First-principles data

| formula | space group | case | theory | remark | result | measured |
|---|---|---|---|---|---|---|
| MoTi3Si4 | Pm, No. 6 | +1% uniaxial strain along [010] | PBE | - | cell parameter a 4.966 Å; b-axis lattice constant 3.703 Å; unit cell dimension c 6.406 Å; theoretical density 4.960 g/cm^3; average nearest-neighbor distance 2.480 Å; smallest first-neighbour distance of molybdenum 2.542 Å | - |
| 2H-SiC | P63mc | +2% biaxial strain in the (0001) plane | PBEsol | - | V/N 10.7 Å^3/atom | unstrained SiC (P63mc): volume 10.34 Å³/atom (diffraction) |
| Pb2Si4As3P3 | - | sheet | HSE06@PBE | - | calculated VBM–CBM gap 1.44 eV | - |
| ordered W0.75Mo0.25Se2 | Pmm2, No. 25 | at 3 GPa | PBE+D3(BJ) | - | V/N 18.9 Å^3/atom | - |
| ordered Hf0.5Zr0.5O2 | Pc, No. 7 | at 12 GPa | GLLB-SC | - | calculated minimum vertical band gap 7.456 eV | - |
| demicheleite-(Cl) (BiSCl) | Pnma | -3% uniaxial strain along [010] | CHGNet 0.3.0+D3(BJ) (machine-learned potential) | doubtful: it relaxed to a cell whose proportions differ from the given one's by over 8% | V/N 23.4 Å^3/atom | unstrained BiSCl (Pnma): volume 25.79 Å³/atom (diffraction) |
| aluminum nitride (AlN) | - | - | GW (G0W0@PBE) | - | calculated minimum vertical band gap 5.585 eV | band gap 6.2 eV (adamantine, 300 K) |
| Zn4Te3Se | P-43m | - | PBE0 | - | calculated minimum vertical band gap 2.717 eV | - |
| ordered PbHf0.5Ti0.5O3 | P4mm, No. 99 | - | SevenNet-l3i5 (machine-learned potential) | - | bulk modulus 100 GPa | - |
| Li5PS4Cl2 | Amm2, No. 38 | +1.5% uniaxial strain along [010], other dimensions held | rev-vdW-DF2 | - | strain energy 0.688 meV atom⁻¹; stress along the uniaxial loading direction (positive for tension) 0.798 GPa | - |
| BaSb2 | P2_1/m, No. 11 | +1.5% uniaxial strain along [010] | PBE | - | strain energy 1.323 meV atom⁻¹; stress along the uniaxial loading direction (positive for tension) 0.739 GPa | - |
| NaCl-type copper(I) chloride | - | - | GFN1-xTB (tight binding) | - | bulk modulus 85 GPa | CuCl (F-43m): bulk modulus 38.1 GPa (powder, high-pressure neutron diffraction) |